lithium niobate-type magnesium titanate by r2SCAN+rVV10 => θD from the mean sound velocity 743.0 K [lab value: MgTiO3 (R-3): Debye temperature = 687 K (from elastic constants, from the density and sound velocities measured by Liebermann)]
InBAsSb (R3m, rhombohedral) by DFT (LDA) => θD from the mean sound velocity 318.4 K
NaZrS2 (R3m, rhombohedral) by DFT (LDA) => θD from the mean sound velocity 388.4 K
CuAl3 (P-3m1, trigonal) by DFT (PBE) => θD from the mean sound velocity 405.0 K
Au6CdZrSe6 (R3, rhombohedral) by DFT (PBE) => θD from the mean sound velocity 114.8 K
AlBNAs (P3m1, trigonal) by DFT (r2SCAN) => θD from the mean sound velocity 735.4 K
SnSi4 (C2/m) by PET-OMat-S (machine-learned potential) => θD from the mean sound velocity 424.4 K
CuPt-ordered GaAlAs2 (R3m) by SevenNet-0 (machine-learned potential) => θD from the mean sound velocity 305.4 K
Zn3SeTe2 (I-4m2) by DFT (LDA) => θD from the mean sound velocity 230.2 K
Ca3SiS (Imma, orthorhombic) by DFT (PBEsol) => θD from the mean sound velocity 311.0 K
Sc2InAlN4 (C2/m, monoclinic) by DFT (PBE) => θD from the mean sound velocity 692.1 K
Al4P3Sb (Amm2) by MACE-MPA-0 (machine-learned potential) => θD from the mean sound velocity 420.9 K
ordered Si0.1Ge0.9 (Imm2, orthorhombic) by PET-OMat-S (machine-learned potential) => θD from the mean sound velocity 348.6 K
wurtzite Si0.5Ge0.5 by DFT (LDA) => θD from the mean sound velocity 469.5 K
BAl5P6 (Cm, monoclinic) by GFN1-xTB (tight binding) => θD from the mean sound velocity 499.9 K
ordered Ge1.5Sn1.5N4 (Pm, monoclinic) by MACE-MPA-0 (machine-learned potential) => θD from the mean sound velocity 373.1 K
niobium nitride (NbN) (Fm-3m, cubic) by MACE-MPA-0 (machine-learned potential) => θD from the mean sound velocity 426.6 K [lab value: Debye temperature = 363 K (calorimetric, heat capacity)]
K2TiO3 (Immm) by DFT (PBEsol) => θD from the mean sound velocity 520.5 K
bcc Fe (Im-3m) by DFT (PBE) => θD from the mean sound velocity 476.8 K [lab value: Debye temperature = 467 K (α, bcc)]
lithium bromide (LiBr) (F-43m, cubic) by PET-OMAD-S+D3(BJ) (machine-learned potential) => θD from the mean sound velocity 161.6 K [lab value: LiBr (rock salt, Fm-3m): Debye temperature = 246.8 K (from elastic constants)]
Au2In2SeS3 (C2) by DFT (PBEsol) => θD from the mean sound velocity 167.4 K
InAl2Sb3 (P3m1, trigonal) by DFT (r2SCAN) => θD from the mean sound velocity 258.9 K
In3PAsSb (Cm, monoclinic) by PBE+D4 => θD from the mean sound velocity 230.8 K
In5N3As2 (I-4m2, tetragonal) by DFT (PBEsol) => θD from the mean sound velocity 254.8 K